Computed values

PBE predicts that MoB$_{2}$ in P6$_{3}$/mmc has a calculated E$_{gap}$ of 0.00 eV. Experimentally, MoB2 (phase not stated) has a band gap of 0 eV (a metal, no gap).

r2SCAN+D3(BJ) gives a two-dimensional structure of SnZrS$_{4}$ in P2/m (2 ML) an energy of cleavage of 0.32 J m-2.

PBE gives ordered AlP$_{0.5}$Sb$_{0.5}$ in C2 an a-axis lattice constant of 5.855 Å, a unit-cell parameter b of 5.849 Å, a lattice parameter c of 5.883 Å, a theoretical density of 3.407 g cm⁻³, an average nearest-neighbor distance of 2.494 Å and an average distance d$_{avg}$ from Sb to the 4 nearest atoms of 2.639 Å.

PBE+D4 gives the (001) face of ordered In$_{0.5}$Ga$_{0.5}$Bi in P$\bar{4}$m2 (film 4.7 angstroms in thickness) (remark: doubtful: the k-mesh, or the interpolation on it, may be too coarse) a WF of 4.45 eV.

LDA predicts that Zn$_{4}$MgS$_{4}$O in Imm2 (remark: doubtful: it includes the strain energy of another functional's geometry) has a mixing enthalpy with respect to Imm2 MgZn$_{4}$O$_{5}$ and Imm2 MgZn$_{4}$S$_{5}$ of -10.67 meV atom⁻¹.

PBEsol predicts that the (100) surface of Cu2TlSe2 in I4/mmm (7.6 Å film) has a N(E) within ~0.2 eV of E$_{F}$ of 0.541 states/eV per atom.

PBEsol gives the (11$\bar{2}$0) face of ordered Sn$_{0.25}$Si$_{0.75}$ in P3m1 (H-passivated thin film, t = 8.0 Å) a surface energy referenced to the bulk and molecular H$_{2}$ of 0.134 J m-2.

PBE+D3(BJ) predicts that the (11$\bar{2}$0) face of ordered Mg$_{0.5}$Zn$_{0.5}$O in R3m (film 6.5 angstroms in thickness) has a calculated E$_{g}$ (direct) of 2.332 eV. Measurements on Mg0.5Zn0.5O (alloy, P63mc) find a band gap of 4.5 eV (film).

HSE06@PBE gives the (11$\bar{2}$0) face of AlYO$_{3}$ in R$\bar{3}$c (film 7.9 angstroms in thickness) a conduction band minimum below the vacuum level of 2.08 eV.

PET-MAD-S 1.6 (machine-learned potential) gives neutral Zr$_\text{i}$ in ordered Zr$_{0.5}$Ti$_{0.5}$Si in Pmn2$_{1}$ (pure-element reservoirs, 32-atom supercell) a ΔE$_{f}$ of 4.24 eV.

r²SCAN gives the (100) surface of InAlP2 in Pmn21 (8.0 Å film) a calculated E$_{g}$ (direct) of 2.386 eV. In the lab, Al0.5In0.5P (alloy, F-43m) shows a smallest direct gap of 2.69 eV (film, 5 K).

r²SCAN gives SiGeN$_{2}$O in P2$_{1}$ an a-axis lattice constant of 5.359 Å, a unit-cell parameter b of 4.982 Å, a lattice parameter c of 5.378 Å and an interaxial angle β in the conventional cell of 116.7 deg.